Calculations on monoclinic Zr<sub>3</sub>Ge<sub>3</sub>N<sub>8</sub> (C2, #5) (+1% (100) biaxial strain, out-of-plane dimension fixed) with DFT-PBEsol yield a calculated bandgap of 1.56 eV. With GW (G₀W₀@PBE), we obtain for BaCd2P2 (P-3m1) a calculated bandgap of 1.14 eV. In the lab, BaCd2P2 (P-3m1) shows a band gap of 1.46 eV (powder, photoluminescence). Calculations on orthorhombic GeSi<sub>2</sub>O<sub>6</sub> (C222, #21) (+2.25% (001) biaxial strain, out-of-plane dimension fixed) with HSE06@PBE yield a calculated bandgap of 6.08 eV. With DFT-PBEsol, we obtain for NiSi3P4 (I-42m) (+1.5% biaxial strain in the (110) plane) a calculated bandgap of 0.20 eV. Calculations on trigonal ordered Cd<sub>0.5</sub>Zn<sub>0.5</sub>O (P3m1, #156) (under biaxial strain of -2.25% in the (0001) plane) with HSE06+D3(BJ) yield a calculated bandgap of 1.08 eV. With PBE+D3(BJ), we obtain for NbReS2Se2 (Cm) a calculated bandgap of 0.46 eV. With DFT-PBE, we obtain for monoclinic V<sub>3</sub>Ti<sub>3</sub>C<sub>2</sub>N<sub>4</sub> (C2/m, #12) (+2.4% (001) biaxial strain, out-of-plane dimension fixed) a calculated bandgap of 0.00 eV. Calculations on tetragonal BiTiSr<sub>2</sub>O<sub>6</sub> (P4/mmm, #123) (at the lattice parameters of Sr<sub>2</sub>TiNbO<sub>6</sub>) with DFT (LDA) yield a calculated bandgap of 0.00 eV.